Simulation summary

| Formula | Symmetry | Case | Theory | Remark | E_f [eV per atom] | measured |
|---|---|---|---|---|---|---|
| Cd3Zn3Ga2 | Amm2 | - | PBEsol | - | 0.11 | - |
| YN (yttrium(III) nitride) | P-6m2 | - | PBEsol | - | -1.41 | YN (fcc, Fm-3m): formation enthalpy = -71.5 kcal/mol, or -1.55 eV/atom (298 K) |
| Hg3SSeTe | P3m1 | - | PBEsol | - | -0.18 | - |
| W4S2Se3Te3 | P3m1 | - | PET-OMat-S (machine-learned potential) | doubtful: it includes the strain energy of another functional's geometry | -0.39 | - |
| In2Al2AsSb3 | R3m | - | PBE | - | -0.17 | - |
| MgZnGa4O8 | F-43m | - | revPBE | doubtful: it includes the strain energy of another functional's geometry | -1.82 | - |
| CaMnO3 | I4/mcm | - | PBEsol | - | -2.40 | CaMnO3 (Pnma): formation enthalpy = -1238 kJ/mol (powder) |
| PdPt3 | Fm-3m | - | PBEsol | - | 0.08 | - |
| AgGaOSe | Pmm2 | - | MACE-MPA-0 (machine-learned potential) | doubtful: it includes the strain energy of another functional's geometry | -0.52 | - |
| IrO2 | Pa-3 | - | LDA | doubtful: it includes the strain energy of another functional's geometry | -1.14 | IrO2 (tetragonal, P42/mnm): formation enthalpy = -249.4 kJ/mol (298 K) |
| LiAg7 | Fm-3m | - | SCAN | - | -0.06 | - |
| TiNi2Al3 | P-3m1 | - | r2SCAN | doubtful: it includes the strain energy of another functional's geometry | -0.30 | - |
| ordered Cd0.5Zn0.5Te | P3m1 | - | PBEsol | - | -0.37 | - |
| TiW2NbC4 | Pmm2 | - | PBE | - | -0.16 | - |
| ScNO4 | I4_1/amd | - | MACE-MPA-0 (machine-learned potential) | - | -1.44 | - |
| Hf2ZrNbO8 | R3m | - | PBEsol | - | -3.29 | - |
| NbWMoSi6 | Fmm2 | - | r2SCAN | doubtful: it includes the strain energy of another functional's geometry | -0.39 | - |
| AgInSn | Cm | - | PET-OMat-S (machine-learned potential) | - | -0.01 | - |
| Sn4S2TeSe | Pm | - | rVV10 | - | -0.47 | - |
| Co2NiAg | I4/mmm | - | PBEsol | - | 0.33 | - |
| KAgIn2S4 | I-4 | - | LDA | doubtful: it includes the strain energy of another functional's geometry | -0.66 | - |
| Bi3Se2S | P-3m1 | - | PBE+D3 | doubtful: it includes the strain energy of another functional's geometry | -0.19 | - |
| Ba2TiRuO6 | P4/mmm | - | PBEsol | doubtful: it includes the strain energy of another functional's geometry | -2.55 | - |
| ZnAuInO4 | R3m | - | MACE-MPA-0 (machine-learned potential) | - | -0.96 | - |
| La2NiSiS6 | P4/mmm | - | LDA | doubtful: it includes the strain energy of another functional's geometry | -1.30 | - |
| Nb2CS MAX phase | P63/mmc | - | PBE | doubtful: it includes the strain energy of another functional's geometry | -0.87 | - |
| Zn5S3SeTe | C222 | - | PBEsol | - | -0.68 | - |
| ordered Ga0.5Al0.5N | Cm | Cm atomic arrangement with 44% mixed pairs | PBE | - | -0.93 | - |
| Ta2MoIn | Fm-3m | - | PBE | - | 0.27 | - |
| Ga3V3P8 | P-6 | - | RPBE | doubtful: it includes the strain energy of another functional's geometry | -0.01 | - |
| ordered Sn0.125Si0.875 | Pmm2 | - | revTPSS | doubtful: it includes the strain energy of another functional's geometry | 0.07 | - |
| gamma-TiAl | P4/mmm | - | SevenNet-l3i5 (machine-learned potential) | - | -0.45 | formation enthalpy = -72.7 kJ/mol |